## Hf3As4 in C2/m
r2SCAN meta-GGA results
density of states within about 0.2 eV of the Fermi level: 0.169 states/eV per atom

## tetragonal CoPt2Ni9 in P4/mmm, [100] axis strained uniaxially by +1.6%
SevenNet-0 (machine-learned potential) results
energy relative to the unstrained cell: 0.952 meV/atom
uniaxial stress, positive in tension: 1.679 GPa

## monoclinic Zn6S5Te in C2
DFT (PBEsol) results
formation energy: -0.7 eV per atom

## monoclinic C5H6O2 in P21/c, under 1.5 GPa pressure
r2SCAN+D3(BJ) results
volume: 8 Å³ per atom
experiment: C5H6O2 (P21/c) at ambient pressure: volume = 9.14 Å³/atom (163 K, diffraction)